Compound  Symmetry  Case  Functional  Remark  Result  measured
ordered Ga2Se1.5Te1.5  Cm, monoclinic  -  HSE06 hybrid DFT  -  calculated maximum bandgap in the neighbourhood of the Fermi energy 1.626 eV; calculated occupied-unoccupied gap 1.626 eV  -
Ag2BaSiSTe3  P1, triclinic  P substitutional on S, 1 of 4 replaced  PBEsol+D3(BJ)  -  calculated maximum bandgap in the neighbourhood of the Fermi energy 0.323 eV; calculated occupied-unoccupied gap 0.000 eV  -
cadmium titanate (CdTiO3)  Pmc2_1, orthorhombic  vanadium substitutional on Ti, 1 of 8 replaced  PBEsol0  doubtful  calculated maximum bandgap in the neighbourhood of the Fermi energy 3.410 eV  undoped CdTiO3 (Pnma): band gap = 2.8 eV (powder, diffuse reflectance)
ordered In0.25Ga0.25Al0.5Sb  I-4, tetragonal  -  r2SCAN+rVV10  -  calculated maximum bandgap in the neighbourhood of the Fermi energy 0.979 eV; calculated occupied-unoccupied gap 0.979 eV  -